Calculated properties

With PBE, we obtain for a neutral vacancy on the Ga sublattice (VGa) (next to 8 Ga, 3 Nb and 1 Ta) in ordered Ta₀.₅Nb₀.₅Ga₃ (#12) (24-atom cell) a mean outward relaxation of the nearest neighbours around the defect of -0.082 Å and a max. displacement of host atoms of 0.193 Å. With HSE06, we obtain for InGa₂AlAs₄ (#6) a theoretical occupied-unoccupied gap of 0.857 eV. Calculations on ordered Sn₀.₂₅Si₀.₇₅C (112̄0) (#156) (8.0 Å film) with MACE-MPA-0 (machine-learned potential) yield a γ_surf of 1.71 J m-2. With PBE, we obtain for PbSnBi₂ (112̄0) (#156) (7.6 Å film) a theoretical bandgap energy of 0.00 eV. With PBE, we obtain for YAl₃N₄ (#8) an average nearest-neighbor distance around N (CN = 2) of 1.942 Å. With PBEsol, we obtain for Ga₂InAl₂N₅ (#8) (remark: doubtful) a hole effective mass mh* harmonically averaged over directions of 0.800 m_0. With PBE, we obtain for the (001) surface of HfTi4N5 (Immm) (7.6 Å film) (remark: doubtful: it includes the strain energy of another functional's geometry) a γ_surf of 2.67 J m-2. Calculations on a two-dimensional crystal of 3R-TaS₂ (1 layer) with LDA yield a ΔHf of -1.19 eV per atom. Calculations on monoclinic GaAlO₃ (100) (17.7 Å film) with PBEsol yield a theoretical bandgap energy of 3.23 eV. Experiment gives GaAlO3 (alloy, R-3c) a band gap of 6.45 eV (film, XPS energy-loss onset). Calculations on MnNiO₂ (#123) with PBE (remark: not the ground state) yield a highest spin moment of any atom of 4.137 μB. With PBEsol, we obtain for In substituting for Mg (InMg) in KMgScN₂ (#115) (1 in 8) a ΔE_sub of 2.37 eV. Calculations on Cl substituting for Se (site 1 of 2) in Sn3S2Se4 (P-3m1) (1 in 16) with r2SCAN+D3(BJ) (remark: doubtful) yield a theoretical largest energy gap near the Fermi level of 0.583 eV. Calculations on Au substituting for Cu (AuCu) in YCu₂Er (#225) (1 in 16) with PBEsol (remark: doubtful) yield a ΔE_sub of -1.29 eV. With LDA, we obtain for the (001) surface of TiAl2 (Cmcm) (9.4 Å film) an electron work function of 4.37 eV. With revTPSS, we obtain for HfZr₄C₂N₃ (#12) a density of states within about 0.4 eV of the Fermi energy of 0.257 states/eV per atom. With BLYP, we obtain for AlInGaB₃N₃P₃ (#143) (remark: doubtful: it includes the strain energy of another functional's geometry) a ΔHf of -0.42 eV per atom.